First-principles data

SnS2 [Fd-3m]
functional: PBE
remark: doubtful
orientationally averaged electronic relative permittivity εr,∞: 7.012
experiment: SnS2 (P-3m1): electronic permittivity 7.6 (in the basal plane)